Simulation summary

Task: estimate the HSE06@PBE result for a nanosheet of SnSi3S4Se4 (remark: doubtful).
Answer: ionization energy 6.46 eV

Q: What does PBEsol give for GaAl2As3 (010) (Imm2) (t_film = 12.2 Å)?
A: The ionization energy is 5.17 eV.

Task: estimate the HSE06@PBE result for monoclinic GaInO3 (100) (C2/m) (t_film = 19.4 Å).
Answer: ionization energy 7.96 eV

Task: estimate the PBE result for Ag2ClBr (11-20) (R-3m) (t_film = 8.1 Å).
Answer: ionization energy 5.78 eV

Q: What does WC give for B1 PbS (001) (t_film = 12.0 Å)?
A: The ionization energy is 4.46 eV.
In experiments on PbS (Fm-3m), the ionisation energy is 5 eV (photoemission threshold).

Q: What does PBE+D3 give for a nanosheet of In2SeS (P-3m1) (3-layer stack) (remark: doubtful)?
A: The ionization energy is 5.61 eV.

Q: What does r2SCAN+rVV10 give for a sheet of BN (P-6m2) (2 layers) (remark: doubtful)?
A: The ionization energy is 6.09 eV.

Task: estimate the HSE06@PBE result for a nanosheet of Ga6TeSe5 (remark: doubtful).
Answer: ionization energy 5.99 eV

Task: estimate the HSE06@PBE result for the (110) surface of zinc-blende CdSe (F-43m) (8.8 Å film).
Answer: ionization energy 6.29 eV
In experiments on CdSe (wurtzite, P63mc), the ionisation energy is 6.62 eV ((110) face, photothreshold).

Q: What does HSE06 give for Si at the Bi position in a sheet of BiTeI (in-plane strain ε_xx = ε_yy = +0.75%, 25% Si) (remark: doubtful)?
A: The ionization energy is 5.67 eV.

Q: What does HSE06@PBE give for ZrHfO4 (010) (Pc) (t_film = 5.2 Å)?
A: The ionization energy is 8.51 eV.

Q: What does HSE06@PBE give for a nanosheet of MoWS4 (Pmmn) (2-layer stack)?
A: The ionization energy is 5.56 eV.

Task: estimate the HSE06@PBE result for Cs2FI (11-20) (R-3m) (t_film = 4.8 Å).
Answer: ionization energy 5.81 eV

Task: estimate the LDA result for Hg4S2SeTe (010) (Cm) (t_film = 8.6 Å).
Answer: ionization energy 5.39 eV

Task: estimate the r2SCAN result for a nanosheet of As4S3Se3 (remark: doubtful).
Answer: ionization energy 5.44 eV

Q: What does HSE06 give for the (010) face of mohite (SnCu2S3) (t_film = 5.7 Å)?
A: The ionization energy is 5.58 eV.
In experiments on SnCu2S3 (Cc), the ionisation energy is 5.18 eV (powder, photoemission yield spectroscopy).